Co5Ru6Ga9 [R-3m]
functional: DFT (PBE)
maximum local moment m$_{max}$: 1.94 μ_B
volume magnetization μ$_{0M}$: 0.18 T
spin polarization ratio at the Fermi energy (absolute value): 41 %
E(lowest non-FM order) − E(FM): 2 meV per magnetic atom

LiCr$_{2}$F$_{6}$ [P$\bar{3}$1c, no. 163]
functional: DFT (PBE)
maximum local moment m$_{max}$: 2.96 μ_B
volume magnetization μ$_{0M}$: 0.80 T
spin polarization ratio at the Fermi energy (absolute value): 100 %
E(lowest non-FM order) − E(FM): 21 meV per magnetic atom

LiRuF$_{6}$ [P$\bar{3}$1c, no. 163]
functional: r2SCAN meta-GGA
maximum local moment m$_{max}$: 1.62 μ_B
volume magnetization μ$_{0M}$: 0.00 T
E(lowest non-FM order) − E(FM): -5 meV per magnetic atom

WCs2Br6 [Fm-3m]
functional: r²SCAN+rVV10
maximum local moment m$_{max}$: 1.29 μ_B
volume magnetization μ$_{0M}$: 0.00 T

Na$_{2}$CrTe$_{2}$ [Immm, no. 71]
functional: r2SCAN meta-GGA
maximum local moment m$_{max}$: 3.74 μ_B
volume magnetization μ$_{0M}$: 0.00 T
E(lowest non-FM order) − E(FM): -1 meV per magnetic atom

KMn$_{2}$AsS [I4mm, no. 107]
functional: r2SCAN meta-GGA
maximum local moment m$_{max}$: 3.90 μ_B
volume magnetization μ$_{0M}$: 0.00 T
E(lowest non-FM order) − E(FM): -498.2 meV per magnetic atom

BiCoF$_{6}$ [P$\bar{1}$, no. 2]
functional: HSE06 hybrid DFT
maximum local moment m$_{max}$: 3.20 μ_B
volume magnetization μ$_{0M}$: 0.35 T

NaFe$_{2}$O$_{4}$ [P$\bar{1}$, no. 2]
functional: r2SCAN meta-GGA
maximum local moment m$_{max}$: 3.85 μ_B
volume magnetization μ$_{0M}$: 0.14 T
E(lowest non-FM order) − E(FM): -116 meV per magnetic atom

Li$_{5}$Rh$_{3}$O$_{8}$ [R$\bar{3}$m, no. 166]
functional: r2SCAN meta-GGA
maximum local moment m$_{max}$: 0.32 μ_B
volume magnetization μ$_{0M}$: 0.00 T
spin polarization ratio at the Fermi energy (absolute value): 0.0 %
E(lowest non-FM order) − E(FM): -32 meV per magnetic atom

ordered KMoBr$_{2.5}$Cl$_{1.5}$ [C2, no. 5]
functional: r2SCAN meta-GGA
maximum local moment m$_{max}$: 1.80 μ_B
volume magnetization μ$_{0M}$: 0.00 T
E(lowest non-FM order) − E(FM): -483 meV per magnetic atom

Fe$_{2}$CoB [Pnma, no. 62]
functional: DFT (PBE)
maximum local moment m$_{max}$: 1.98 μ_B
volume magnetization μ$_{0M}$: 1.56 T
spin polarization ratio at the Fermi energy (absolute value): 41 %
E(lowest non-FM order) − E(FM): 75 meV per magnetic atom

α-iron(III) oxide
functional: DFT (PBE)
maximum local moment m$_{max}$: 3.32 μ_B
volume magnetization μ$_{0M}$: 0.00 T
E(lowest non-FM order) − E(FM): -222 meV per magnetic atom
experiment: ordered moment = 5 μB (α, corundum, for Fe, approximate, neutron diffraction), saturation magnetisation = 0.00264 T (hematite (α), 297 K, synthetic, weak moment from spin canting)

La$_{2}$CoFeO$_{6}$ [R$\bar{3}$, no. 148]
functional: r2SCAN meta-GGA
maximum local moment m$_{max}$: 3.76 μ_B
volume magnetization μ$_{0M}$: 0.51 T
E(lowest non-FM order) − E(FM): 11 meV per magnetic atom

CaVH4 [P4/mmm]
functional: r2SCAN meta-GGA
maximum local moment m$_{max}$: 1.74 μ_B
volume magnetization μ$_{0M}$: 0.00 T
spin polarization ratio at the Fermi energy (absolute value): 0.0 %
E(lowest non-FM order) − E(FM): -43 meV per magnetic atom

sodium ferrate(IV) (Na$_{4}$FeO$_{4}$) [I$\bar{4}$, no. 82]
functional: r2SCAN meta-GGA
remark: the magnetic order is undecided
maximum local moment m$_{max}$: 2.86 μ_B
volume magnetization μ$_{0M}$: 0.00 T
E(lowest non-FM order) − E(FM): -0.9 meV per magnetic atom
experiment: Na4FeO4 (P-1): ordered moment = 3.36 μB (for Fe, give or take 0.12, at 2 K, by neutron diffraction, on a powder)

NiCoMnSe$_{3}$ [Cc, no. 9]
functional: r2SCAN meta-GGA
maximum local moment m$_{max}$: 4.18 μ_B
volume magnetization μ$_{0M}$: 0.00 T
E(lowest non-FM order) − E(FM): -17.7 meV per magnetic atom

CrPSe$_{3}$ [C2/m, no. 12]
functional: r2SCAN meta-GGA
maximum local moment m$_{max}$: 3.53 μ_B
volume magnetization μ$_{0M}$: 0.00 T
spin polarization ratio at the Fermi energy (absolute value): 0.0 %
E(lowest non-FM order) − E(FM): -20 meV per magnetic atom

Ba$_{2}$NiRhO$_{6}$ [Fm$\bar{3}$m, no. 225]
functional: r²SCAN+U
maximum local moment m$_{max}$: 1.71 μ_B
volume magnetization μ$_{0M}$: 0.00 T
E(lowest non-FM order) − E(FM): -2 meV per magnetic atom

YCo$_{2}$Ga$_{5}$ [P4/mmm, no. 123]
functional: r2SCAN meta-GGA
maximum local moment m$_{max}$: 1.19 μ_B
volume magnetization μ$_{0M}$: 0.00 T
spin polarization ratio at the Fermi energy (absolute value): 0.0 %
E(lowest non-FM order) − E(FM): -28 meV per magnetic atom

NbSeI [R3m, no. 160]
functional: r²SCAN+rVV10
remark: the magnetic order is undecided
maximum local moment m$_{max}$: 0.44 μ_B
volume magnetization μ$_{0M}$: 0.07 T
E(lowest non-FM order) − E(FM): 0.0 meV per magnetic atom

Ni$_{2}$CoF$_{6}$ [P312, no. 149]
functional: DFT (PBE)
maximum local moment m$_{max}$: 2.52 μ_B
volume magnetization μ$_{0M}$: 0.34 T
E(lowest non-FM order) − E(FM): -54 meV per magnetic atom

Sc2V5O8 [C222]
functional: r²SCAN+U
maximum local moment m$_{max}$: 2.15 μ_B
volume magnetization μ$_{0M}$: 0.00 T
E(lowest non-FM order) − E(FM): -244 meV per magnetic atom

V$_{6}$PtAu [Pm$\bar{3}$, no. 200]
functional: r2SCAN meta-GGA
maximum local moment m$_{max}$: 0.88 μ_B
volume magnetization μ$_{0M}$: 0.00 T
spin polarization ratio at the Fermi energy (absolute value): 0.0 %
E(lowest non-FM order) − E(FM): -32 meV per magnetic atom

lanthanum cobalt oxide (LaCoO$_{3}$) [Pnma, no. 62]
functional: r²SCAN+U
maximum local moment m$_{max}$: 2.90 μ_B
volume magnetization μ$_{0M}$: 0.00 T
E(lowest non-FM order) − E(FM): -68.2 meV per magnetic atom
experiment: LaCoO3 (perovskite, pseudocubic): saturation moment per atom = 0.7 μB (10 K, per Co, at 25 kOe in plane; epitaxial film, tensile-strained on SrTiO3/Si(100), SQUID magnetometry)

Mn$_{5}$O$_{9}$ [C2/m, no. 12]
functional: r²SCAN+U
remark: the magnetic order is undecided
maximum local moment m$_{max}$: 3.30 μ_B
volume magnetization μ$_{0M}$: 0.90 T
spin polarization ratio at the Fermi energy (absolute value): 100 %
E(lowest non-FM order) − E(FM): -5 meV per magnetic atom

ScCrIr$_{2}$B$_{2}$ [Cmmm, no. 65]
functional: r2SCAN meta-GGA
maximum local moment m$_{max}$: 1.77 μ_B
volume magnetization μ$_{0M}$: 0.00 T
spin polarization ratio at the Fermi energy (absolute value): 0.0 %
E(lowest non-FM order) − E(FM): -14 meV per magnetic atom

LuMn2B2 [I4/mmm]
functional: r2SCAN meta-GGA
maximum local moment m$_{max}$: 2.67 μ_B
volume magnetization μ$_{0M}$: 0.00 T
spin polarization ratio at the Fermi energy (absolute value): 0.0 %
E(lowest non-FM order) − E(FM): -184.7 meV per magnetic atom

Na$_{4}$CuP$_{2}$ [R$\bar{3}$m, no. 166]
functional: r2SCAN meta-GGA
maximum local moment m$_{max}$: 0.14 μ_B
volume magnetization μ$_{0M}$: 0.05 T
spin polarization ratio at the Fermi energy (absolute value): 1 %
E(lowest non-FM order) − E(FM): 5 meV per magnetic atom

AgF2 [Cmce]
functional: r2SCAN meta-GGA
maximum local moment m$_{max}$: 0.48 μ_B
volume magnetization μ$_{0M}$: 0.00 T
experiment: AgF2 (Pbca): ordered moment = 0.7 μB (for Ag)

K2MnVBr6 [P21/c]
functional: r²SCAN+U
maximum local moment m$_{max}$: 4.57 μ_B
volume magnetization μ$_{0M}$: 0.32 T
E(lowest non-FM order) − E(FM): 2 meV per magnetic atom

Na$_{4}$Li$_{6}$Cr$_{5}$F$_{24}$ [P$\bar{4}$, no. 81]
functional: r²SCAN+U
remark: the magnetic order is undecided
maximum local moment m$_{max}$: 3.10 μ_B
volume magnetization μ$_{0M}$: 0.44 T
E(lowest non-FM order) − E(FM): 0.0 meV per magnetic atom

LiFeTcO4 [Imma]
functional: HSE06 hybrid DFT
maximum local moment m$_{max}$: 3.81 μ_B
volume magnetization μ$_{0M}$: 1.25 T